DFT results

Q: What does MACE-MPA-0+D3(BJ) (machine-learned potential) give for trigonal C₇Si [P3m1]?
A: The volume is 6.8 Å^3/atom.

Task: estimate the B3LYP result for monoclinic tantalum vanadium sulfide (TaVS₅) [P2₁/m].
Answer: calculated smallest valence-to-conduction band gap at the same k-point 2.191 eV

Task: estimate the SevenNet-l3i5 (machine-learned potential) result for AlB2-type TiB₂.
Answer: volume 8.6 Å^3/atom
Experiment gives it a volume of 8.55 Å³/atom (diffraction).

Q: What does GLLB-SC give for InGa3P2As2 [Pmm2] (+1% biaxial strain in the (001) plane)?
A: The calculated smallest valence-to-conduction band gap at the same k-point is 1.254 eV.

Task: estimate the revPBE result for tetragonal Ir-Ag-Cu-Al compound IrAg₂CuAl₂ [P4̄m2].
Answer: formation energy per atom -0.09 eV atom⁻¹

Q: What does PBEsol give for tetragonal yttrium aluminum nitride (Y₄AlN₅) [I4/mmm]?
A: The volumetric mass density is 5.604 g/cm³, the avg. NN distance r_NN is 2.236 Å, the lattice constant a is 3.387 Å, the unit cell dimension c is 23.39 Å and the avg. NN distance at the Y site (6 neighbors) is 2.397 Å.

Q: What does PBE give for tetragonal Be₂Li₂GeS [P4mm]?
A: The electron effective mass is 0.56 m_0.

Q: What does LDA give for trigonal ZrSSe [P3m1]?
A: The volume is 22.4 Å^3/atom.

Task: estimate the PBE result for tetragonal Mn-Fe-Ni compound Mn₆FeNi₇ [P4/mmm] (biaxial ε_∥ = -4.5%, (001) plane).
Answer: lattice constant a 2.798 Å, unit cell dimension c 21.99 Å, volumetric mass density 7.678 g/cm³, avg. NN distance r_NN 2.524 Å, minimum first-shell distance around Fe 2.504 Å and d_max from Fe to its first coordination shell 2.504 Å

Q: What does PBE give for monoclinic cerium yttrium lutetium oxide (Ce₂YLuO₆) [Pm]?
A: The volume is 14.6 Å^3/atom.

Task: estimate the LDA result for 2H-SiC [P63mc] (+1.5% biaxial strain in the (0001) plane, other dimensions held) (remark: without LO-TO splitting).
Answer: top zone-centre optical mode 834 cm⁻¹
Experiment gives unstrained SiC (3-layer polytype, F-43m) a highest zone-centre phonon of 795 cm⁻¹ (Raman).

Task: estimate the PET-OMAD-S (machine-learned potential) result for hexagonal titanium indium aluminum carbide (Ti₄InAlC₂) [P6̄m2].
Answer: lowest Γ-point phonon frequency excluding acoustic modes (imaginary reported as negative) 75.37 cm⁻¹

Q: What does PBEsol give for an atomically thin sheet of ordered GeS₁.₅Se₀.₅ (remark: doubtful)?
A: The ionization potential is 5.80 eV.

Task: estimate the AM05 result for cubic Li-Pd-Ga compound LiPdGa₂ [Fm3̄m] (biaxial ε_∥ = +0.8%, (001) plane).
Answer: lowest Γ-point phonon frequency excluding acoustic modes (imaginary reported as negative) 132.7 cm⁻¹

Q: What does PBEsol give for rhombohedral indium gallium oxide (InGaO₃) [R32] (biaxially strained by +1% in the (0001) plane, cell otherwise fixed)?
A: The calculated smallest valence-to-conduction band gap at the same k-point is 1.644 eV.
Measurements on unstrained InGaO3 (β-Ga2O3 type, C2/m) find a band gap of 3.3 eV (approximate).

Task: estimate the PET-OMat-S (machine-learned potential) result for tetragonal silver mercury iodide (Ag₂HgI₄) [I4̄] (biaxial ε_∥ = +1.2%, (001) plane).
Answer: energy difference ΔE with respect to the unstrained lattice 0.529 meV/atom and average in-plane stress (tensile positive) 0.167 GPa

Task: estimate the r2SCAN result for rhombohedral LiHF₂ [R3̄m].
Answer: volume 8.3 Å^3/atom

Task: estimate the PBEsol result for monoclinic tantalum arsenide (TaAs₂) [C2/m] (biaxial ε_∥ = +0.8%, (010) plane).
Answer: d_max from Ta to its first coordination shell 3.356 Å and strain perpendicular to the (010) plane -0.513 %

Q: What does Buckingham (force field) give for hexagonal titanium oxide (TiO₂) [P6₂22] (biaxial ε_∥ = +1%, (101̄0) plane)?
A: The volume is 21.5 Å^3/atom.
In the lab, unstrained TiO2 (P42/mnm) shows a volume of 10.41 Å³/atom (diffraction).

Q: What does PBE give for Sr2Cu3InO7 [Pmmm] (+2% uniaxial strain along [001])?
A: The density of states within about 0.4 eV of the Fermi energy is 0.253 states/eV per atom, the energy difference ΔE with respect to the unstrained lattice is 1.974 meV/atom and the uniaxial stress (tension positive) is 2.495 GPa.

Task: estimate the MACE-MPA-0 (machine-learned potential) result for monoclinic NiCoGeSi [Pm].
Answer: bulk modulus K 158 GPa

Q: What does r2SCAN give for orthorhombic Sn₅C₃Ge₂ [Imm2] (remark: doubtful)?
A: The density of states within about 0.2 eV of the Fermi energy is 0.049 states/eV per atom.

Task: estimate the PBE result for trigonal manganese iron platinum germanide (MnFe₂PtGe₂) [P3m1].
Answer: calculated E_g 0.00 eV

Task: estimate the revPBE result for tetragonal chromium nitride (CrN) [I4/mmm] (under uniaxial strain of +2% in the [001] direction, other dimensions fixed) (remark: doubtful).
Answer: density of states within about 0.4 eV of the Fermi energy 0.519 states/eV per atom